formula  symmetry  case  measured  method  result
alpha-Ta$_{5}$Si$_{3}$  I4/mcm, #140  -  band gap = 0 eV (metallic, no gap)  r2SCAN  theoretical band gap 0.00 eV
CdCN$_{2}$  R$\bar{3}$m, #166  -  -  HSE06  formation energy 0.09 eV per atom
ZnLi6GeSi2Te2Se8  P21, No. 4  -  -  HSE06  theoretical least direct gap 2.83 eV; theoretical band gap with spin-orbit coupling 2.56 eV
SrSiP$_{2}$(102) slab  I$\bar{4}$2d, #122  -  -  r2SCAN  surface energy 0.78 J/m²
CFe2SiU  Cmcm, orthorhombic  -  -  r2SCAN  density 9.50 g/cm³; energy above competing phases -16 meV/atom; cohesive energy 5.72 eV/atom; states at Fermi level 0.66 per eV per atom
Ti$_{28}$Au$_{12}$Si$_{2}$C$_{21}$  P$\bar{1}$, #2  -  -  r2SCAN  formation energy -0.81 eV per atom
Ga$_{4}$O$_{5}$F$_{2}$  C2/m, #12  -  -  G₀W₀@r²SCAN  theoretical band gap by G0W0 5.23 eV
Na$_{3}$Li$_{2}$Cu$_{5}$O$_{6}$F$_{2}$(001) slab  P2$_{1}$/m, #11  slab: large  -  r2SCAN  adsorption energy of O by r2SCAN 4.13 eV; adsorption energy of OOH by r2SCAN 4.57 eV; adsorption energy of O less that of OOH by r2SCAN -0.45 eV
NiTa2O6  P42/mnm  -  ordered moment = 1.6 μB (for Ni, 1.5 K, neutron powder diffraction)  r²SCAN+U  largest atomic moment 1.71 μB; magnetisation 0.00 T; lead of parallel spins over the best other order -4 meV per magnetic atom
CsNb$_{3}$O$_{6}$  P6$_{3}$/mcm, #193  -  -  r2SCAN  bulk modulus 81 GPa
Mg$_{3}$VO$_{4}$  Pm$\bar{3}$m, #221  -  -  r²SCAN+U  density 4.08 g/cm³
Na$_{4}$Mg$_{2}$Al$_{20}$O$_{33}$F$_{2}$  R$\bar{3}$m, #166  -  -  HSE06  theoretical least direct gap 5.40 eV
Ca$_{3}$Cu$_{4}$MgN$_{4}$  P$\bar{4}$m2, #115  -  -  the study of doping limits (r²SCAN, against HSE06's band edges)  p-type doping limit above the valence-band top 0.21 eV; n-type doping limit below the conduction-band bottom -0.75 eV
BaSrTiO$_{4}$  P2$_{1}$2$_{1}$2$_{1}$, #19  ISPIN = 1  -  r2SCAN  volume 16.2 Å³ per atom
Be$_{3}$WN$_{4}$  Pmn2$_{1}$, #31  -  -  r²SCAN+rVV10  theoretical band gap 3.31 eV
RhV$_{3}$S$_{4}$  C2/m, #12  -  -  HSE06  theoretical band gap 0.24 eV
Ba$_{5}$Ta$_{2}$O$_{10}$  Ama2, #40  -  -  r2SCAN  shear modulus 32 GPa; Young's modulus 85 GPa
Mg2CdO3  P-3m1  -  -  HSE06  theoretical band gap 3.70 eV
CsKMnAs2O6  P21  -  -  r²SCAN+U  largest atomic moment 4.08 μB; magnetisation 0.00 T; lead of parallel spins over the best other order -2.9 meV per magnetic atom
ScWC(121) slab  Imma, #74  -  -  PBEsol  surface energy 2.41 J/m²
YGaTe(0001) slab  P$\bar{3}$m1, #164  -  -  r²SCAN+rVV10  surface energy 0.16 J/m²
RuP  P$\bar{1}$, #2  -  -  RPBE  adsorption energy of H by RPBE -0.34 eV
GeSi$_{2}$O$_{6}$  C2/c, #15  -  -  r²SCAN+rVV10, averaged at 300 K  mean hole mass 2.86 mₑ
BeCdSi$_{2}$As$_{4}$(100) slab  I$\bar{4}$, #82  -  -  r2SCAN  surface energy 0.70 J/m²
ThGaAl44Si14  P4/m  -  -  r2SCAN  volume 15.8 Å³ per atom
Hf$_{3}$Pb$_{2}$C$_{2}$  P$\bar{3}$m1, #164  -  -  r2SCAN  density 11.94 g/cm³; cohesive energy 6.34 eV/atom; states at Fermi level 0.624 per eV per atom
AuSb$_{3}$I$_{12}$Br$_{8}$Cl$_{24}$  P$\bar{1}$, #2  -  -  rev-vdW-DF2  density 3.80 g/cm³; energy above competing phases 30 meV/atom
NaBC  P$\bar{6}$m2, #187  -  -  QSGW with the vertex  band gap by QSGW with the vertex 1.42 eV; least direct gap by QSGW with the vertex 1.42 eV
Na$_{5}$SbO$_{5}$  C2/c, #15  -  -  r2SCAN  volume 13.9 Å³ per atom
CaBiOBr$_{2}$F  P4/nmm, #129  -  -  r2SCAN  magnetic moment 0.00 μB per atom
monoclinic LaTaO4  P21/c  -  -  HSE06  theoretical least direct gap 5.17 eV
Rh$_{2}$ZnTe  I4/mmm, #139  -  -  r2SCAN  density 8.61 g/cm³; cohesive energy 4.00 eV/atom; states at Fermi level 0.805 per eV per atom